First-principles data

According to SevenNet-0 (machine-learned potential), orthorhombic IrY3O7 (Cmcm, #63) has a volume of 13 Å³ per atom. At the PET-OMat-S (machine-learned potential) level, monoclinic YLa5P2As4 (C2/m, #12) shows a volume of 28 Å³ per atom. At the PET-OMAD-S (machine-learned potential) level, tetragonal HfY4N5 (I4/m, #87) shows a volume of 14 Å³ per atom. At the DFT (PBEsol) level, tetragonal Ga2AlIn5Ba2 (P-4m2, #115) shows a volume of 26 Å³ per atom. At the EAM (force field) level, L12 AlPt3 shows a volume of 15 Å³ per atom. According to DFT (PBEsol), trigonal Al2TiBa3O9 (P-3m1, #164) has a volume of 12 Å³ per atom. At the AM05 level, monoclinic Zn5CdMg2O8 (Pm, #6) shows a volume of 12 Å³ per atom. According to SevenNet-0 (machine-learned potential), tetragonal CrZrB (P4/nmm, #129) has a volume of 13 Å³ per atom. According to PET-OMAD-S (machine-learned potential), orthorhombic Cu5Pd3 (Cmmm, #65) has a volume of 13 Å³ per atom. At the r2SCAN+SOC level, tetragonal Cu8SiGe (P4/m, #83) shows a volume of 12 Å³ per atom. At the PET-OMat-S (machine-learned potential) level, tetragonal Zn5S2Te3 (I-4m2, #119) shows a volume of 26 Å³ per atom. According to DFT (r2SCAN), monoclinic Cd2BaCs2S4 (C2/m, #12) has a volume of 33 Å³ per atom. At the r2SCAN+D3(BJ) level, orthorhombic TaYN2O (Pmc2_1, #26) shows a volume of 13 Å³ per atom. At the DFT-LDA level, tetragonal HfGeO4 (I4_1/amd, #141) shows a volume of 11 Å³ per atom. In experiments on HfGeO4 (I41/a), the volume is 10.34 Å³/atom (diffraction). According to DFT (PBEsol), tetragonal IrFeYSi2 (I-4m2, #119) has a volume of 15 Å³ per atom. At the GFN1-xTB (tight binding) level, SnGe2Si5 (I-42m) shows a volume of 24 Å³ per atom. According to DFT (PBEsol), tetragonal AgTiZr (I4mm, #107) has a volume of 19 Å³ per atom. According to hybrid DFT (HSE06), rhombohedral BiScPb2O6 (R-3, #148) has a volume of 14 Å³ per atom. According to DFT (r2SCAN), cubic ZnSr2SeO6 (Fm-3m, #225) has a volume of 12 Å³ per atom. According to DFT (r2SCAN), TiMo3 (P21/m) has a volume of 16 Å³ per atom. At the hybrid DFT (HSE06) level, orthorhombic Mg2Cu4SiGeS8 (Amm2, #38) shows a volume of 19 Å³ per atom. According to DFT-LDA, MgPb4S4Se (Imm2) has a volume of 25 Å³ per atom. According to rVV10, monoclinic TaI3Br (C2/m, #12) has a volume of 35 Å³ per atom. At the MACE-MPA-0 (machine-learned potential) level, triclinic Pd13Si2 (P-1, #2) shows a volume of 15 Å³ per atom.